Simulation summary

1. Ga5P4As [Imm2]: GGA-PBE (remark: without LO-TO splitting) maximum zone-center phonon frequency (no LO-TO splitting) 366 cm^-1
2. 2H-copper gallium oxide, -1% biaxial strain in the (11-20) plane: LDA ε⊥ (normal to the (112̄0) plane) 0.851 %
3. VOBr, sheet, +0.75% biaxial strain in its plane: BLYP magnetization M 0.67 μ_B/atom
4. ordered Sn₃Mg₀.₅Zn₀.₅O₄, two-dimensional (2D) nanosheet: HSE computed energy band gap 3.57 eV
5. Mn₅SiC₂ [I4/mcm, #140]: GGA-PBE formation enthalpy -0.05 eV per atom
6. ordered CdSe₀.₅S₀.₅ [Pmn2₁, #31], +1.5% biaxial strain in the (001) plane, other dimensions held: GGA-PBE (remark: doubtful) mean clamped-ion dielectric constant 7.737, long-wavelength refractive index n∞ averaged over polarisation directions 2.782 [measured: CdSe0.5S0.5 (alloy, P63mc): refractive index 2.35 (film, transmission)]
7. Ca₂SnSb [Amm2, #38]: PBE+D3(BJ) computed energy band gap 0.00 eV
8. TiNbN2 [P2/m]: LAK (remark: doubtful: it includes the strain energy of another functional's geometry) formation enthalpy -1.45 eV per atom
9. SrSnNb₂O₆ [P4/mmm, #123]: LAK (remark: doubtful: it includes the strain energy of another functional's geometry) formation enthalpy -2.48 eV per atom
10. C11b TaNi₂, at 10 GPa: WC mean density of states in a window of roughly ±0.2 eV centred on EF 0.437 states/eV per atom, average Fermi velocity 4.215 10⁵ m/s
11. zinc chromite [I4₁/amd, #141]: PBE+U largest local magnetic moment (spin contribution) 2.930 Bohr magnetons
12. zinc-blende gallium nitride [F4̄3m, #216]: TASK CBM effective mass 0.19 m_0 [measured: electron mass 0.15 m_e (zincblende, band edge)]